DFT results

Crystal & Symmetry & Case & measured & Functional & Remark & Result \\
\hline
PtNiGe2 & Pmc21 & - & - & GGA-PBE & - & average volume per atom 15 A^3/atom \\
W$_3$Te$_2$S$_4$ & - & free-standing 2D crystal & - & GGA-PBEsol & - & nearest-neighbor distance averaged over all atoms 2.468 angstrom; geometric thickness (center to center of the outermost atoms) 3.901 angstrom; cell length a 5.608 angstrom; average distance between Te and its 3 nearest neighbours 2.713 angstrom; average distance between S and its 3 nearest neighbours 2.399 angstrom \\
SrInAl$_2$Sb (11-20) surface & P3m1, trigonal & 6.8 Å film & - & GGA-PBEsol & - & theoretical band-gap energy 0.0 eV \\
R8 Si (11-20) surface & - & 11.7 Å film, hydrogen-capped & - & r²SCAN & - & E$_{vac}$ − E$_{CBM}$ 3.8 eV \\
MgO & - & thin (0001)-oriented layer, about 11 Å thick, with Ni for the outermost Mg & - & GGA-PBE & - & work function φ 4.8 eV \\
NbAs$_2$ & C2/m, monoclinic & - & - & AM05 & doubtful: it includes the strain energy of another functional's geometry & formation energy per atom -0.6 eV/atom \\
Ti$_3$NbCN$_3$ & R3m, rhombohedral & - & - & GGA-PBE & - & formation energy per atom -1.4 eV/atom \\
HfTa$_3$ (010) surface & Cmmm, orthorhombic & 11.8 Å film & - & LDA & - & DOS near E$_F$ (about ±0.2 eV) 1.459 states/eV per atom \\
TaWMo (010) surface & Amm2, orthorhombic & 6.8 Å film & - & GGA-PBEsol & - & theoretical band-gap energy 0.0 eV \\
ordered In$_{0.5}$Ga$_{0.5}$As & P3m1, trigonal & - & - & GGA-PBE & - & average volume per atom 27 A^3/atom \\
SnS$_2$ & - & neutral sulfur-site vacancy in a sheet, 36-atom cell & - & r²SCAN & doubtful & E$_{vac}$ − E$_{CBM}$ 5.2 eV \\
TiCo (110) surface & Pm-3m, cubic & 10.4 Å film & - & LDA & doubtful & DOS near E$_F$ (about ±0.2 eV) 0.918 states/eV per atom; highest spin magnetic moment among all atomic sites 0.000 Bohr magnetons \\
LaRu$_2$As$_2$ (100) surface & I4/mmm, tetragonal & 4.2 Å film & - & GGA-PBE & doubtful: it includes the strain energy of another functional's geometry & surface formation energy 1.2 J m-2 \\
Janus SnSSe & P3m1 & sheet, 2 layers & SnSSe (alloy, P-3m1): band gap 1.59 eV (nanostructure, diffuse reflectance) & PBE+D3 & - & theoretical band-gap energy 0.8 eV \\
SrCu$_2$Sb$_2$ & P4/nmm, tetragonal & bismuth substituting for antimony (5-fold site), 25% Bi & - & GGA-PBEsol & - & DOS near E$_F$ (about ±0.4 eV) 0.301 states/eV per atom \\
PbSnI$_6$ & R3, rhombohedral & - & - & PET-OMAD-S+D3(BJ) (machine-learned potential) & - & average volume per atom 37 A^3/atom \\
Na$_3$Pb$_2$ (110) surface & C2/m, monoclinic & 10.1 Å film & - & LDA & doubtful & DOS near E$_F$ (about ±0.2 eV) 0.425 states/eV per atom \\
BiInSb4Te9 & Cm & sheet, 2 layers & - & PBEsol+D3(BJ) & doubtful & VBM depth below vacuum 4.8 eV \\
LiNbO3-type MgSiO$_3$ & - & - & MgSiO3 (akimotoite): bulk modulus 212 GPa (adiabatic) & GGA-PBEsol & - & bulk modulus B$_0$ 233 GPa \\
ordered W$_{0.5}$Mo$_{0.5}$S$_{1.25}$Se$_{0.75}$ & - & free-standing 2D crystal & - & GGA-PBEsol & doubtful & VBM depth below vacuum 5.3 eV \\
PbSiC2 & P3m1 & - & - & GGA-PBE & - & bulk modulus B$_0$ 134 GPa \\
vacancy-ordered double perovskite Cs$_2$TeI$_6$ (111) surface & - & 6.7 Å film & - & PBE0@PBE & - & E$_{vac}$ − E$_{CBM}$ 3.6 eV \\
CsRbLiInCl6 & F-43m, #216 & - & - & MACE-MPA-0 (machine-learned potential) & - & Hill shear modulus 8.00 GPa; VRH Young's modulus 21.26 GPa; highest zone-center phonon frequency of the computed cell 272.8 cm⁻¹; ν$_{VRH}$ 0.329; longitudinal sound velocity v$_l$ (polycrystalline) 3.111 km s⁻¹; speed of sound (shear waves, polycrystal) 1.570 km s⁻¹ \\
MoCoSi & F-43m, cubic & - & - & RPBE & doubtful: it includes the strain energy of another functional's geometry & formation energy per atom -0.1 eV/atom \\